{"formula": "vacancy-ordered double perovskite Rb2SeBr6", "sg": "Fm-3m", "case": "at 4 GPa", "xc": "PBEsol", "volume [Å³/atom]": 27}
{"formula": "TaN (tantalum nitride)", "sg": "P-62m", "xc": "r2SCAN", "volume [Å³/atom]": 11, "measured": "volume = 11.34 Å³/atom (diffraction)"}
{"formula": "Al2 Co7 Ru3", "sg": "P3m1", "xc": "PET-OMat-S (machine-learned potential)", "volume [Å³/atom]": 12}
{"formula": "B2 Ba2 Ca1 O6", "sg": "R-3m", "xc": "WC", "volume [Å³/atom]": 14, "measured": "B2 Ba2 Ca1 O6 (C2/m): volume = 13.76 Å³/atom (diffraction)"}
{"formula": "C6 Cl4 S4", "sg": "P21/c", "case": "uniaxial [001] strain of +1.2%", "xc": "HSE06+D3(BJ)", "volume [Å³/atom]": 20}
{"formula": "C2H6Zn", "sg": "P21/c", "case": "at p = 3 GPa", "xc": "r2SCAN+D4", "volume [Å³/atom]": 8}
{"formula": "Ge2 Ni3 Ru3 Si2", "sg": "Cm", "case": "ε_biax = -1% in the (010) plane", "xc": "PBEsol", "volume [Å³/atom]": 13}
{"formula": "Pt1 Ru9", "sg": "P-6m2", "xc": "MACE-MPA-0 (machine-learned potential)", "volume [Å³/atom]": 14}
{"formula": "Fe3 Ni7 Pd1 Pt1", "sg": "Fmmm", "case": "Fmmm-ordered, unlike-pair fraction 100%", "xc": "EAM (force field)", "volume [Å³/atom]": 12}
{"formula": "TaCu", "sg": "Pm-3m", "xc": "SCAN", "volume [Å³/atom]": 15}
{"formula": "Ru7 Ti1", "sg": "Fm-3m", "xc": "PET-OMat-S (machine-learned potential)", "volume [Å³/atom]": 14}
{"formula": "Al1 Cu1 O1 Se1", "sg": "P4/nmm", "case": "at p = 2 GPa", "xc": "r2SCAN+rVV10", "volume [Å³/atom]": 13}
{"formula": "Ni5AgIn9", "sg": "P31m", "case": "-1% biaxial strain in the (0001) plane", "xc": "r2SCAN", "volume [Å³/atom]": 18}
{"formula": "Cd2 Se3 Te3 Zn4", "sg": "P3m1", "xc": "LDA", "volume [Å³/atom]": 27}
{"formula": "Ge2 Ni1 Pt1 Zr2", "sg": "R3m", "xc": "MACE-MPA-0 (machine-learned potential)", "volume [Å³/atom]": 19}
{"formula": "Mg2PbZnS4", "sg": "Pm", "xc": "r2SCAN", "volume [Å³/atom]": 24}
{"formula": "monoclinic benzene (C6H6)", "xc": "rVV10", "volume [Å³/atom]": 9, "measured": "volume = 8.31 Å³/atom (120 K, diffraction)"}
{"formula": "B2 IrAl", "sg": "Pm-3m", "case": "ε_biax = +0.75% in the (111) plane", "xc": "r2SCAN", "volume [Å³/atom]": 14}
{"formula": "full-Heusler MnFe2Si", "case": "ε_biax = +1.5% in the (001) plane", "xc": "LDA", "volume [Å³/atom]": 10, "measured": "unstrained MnFe2Si (Fm-3m): volume = 10.92 Å³/atom (diffraction)"}
{"formula": "CHN5O3", "sg": "Cc", "xc": "LDA", "volume [Å³/atom]": 10, "measured": "volume = 11.22 Å³/atom (173 K, diffraction)"}
{"formula": "C6 Nb3 Ti2 W1", "sg": "C2/m", "xc": "PBEsol", "volume [Å³/atom]": 10}
{"formula": "MoCoNi2Si5", "sg": "Imm2", "case": "+1% biaxial strain in the (100) plane", "xc": "PBEsol", "volume [Å³/atom]": 13}
{"formula": "In3AlP3As", "sg": "P3m1", "xc": "r2SCAN+D4", "volume [Å³/atom]": 25}
{"formula": "Ag3 Mn1", "sg": "Pm-3m", "xc": "r2SCAN", "remark": "not the ground state", "volume [Å³/atom]": 17}
{"formula": "Cu1 Ge4 Lu2 Rh1", "sg": "Amm2", "case": "uniaxial [010] strain of -1%", "xc": "r2SCAN", "volume [Å³/atom]": 18}
{"formula": "Sc3HfCd4", "sg": "P4/mmm", "xc": "BLYP", "volume [Å³/atom]": 23}
{"formula": "Co1 In1 Ni1 Sb1", "sg": "Pmma", "case": "ε_biax = -3% in the (100) plane", "xc": "PBEsol", "volume [Å³/atom]": 16}
{"formula": "Re1 Se8 Ti4", "sg": "C2/m", "xc": "PET-OMat-S (machine-learned potential)", "volume [Å³/atom]": 20}
{"formula": "Mg1 S6 Zn5", "sg": "P3m1", "xc": "PBEsol", "volume [Å³/atom]": 20}
{"formula": "TaMn2Ga", "sg": "P4/mmm", "case": "+2.4% biaxial strain in the (001) plane", "xc": "rMS-RPBEl", "volume [Å³/atom]": 13}
{"formula": "Au3Li4", "sg": "Immm", "xc": "PET-OMat-S (machine-learned potential)", "volume [Å³/atom]": 15}
{"formula": "Au4 Ni3", "sg": "I4/mmm", "case": "uniaxial [100] strain of -2.4%", "xc": "PET-OMat-S (machine-learned potential)", "volume [Å³/atom]": 15}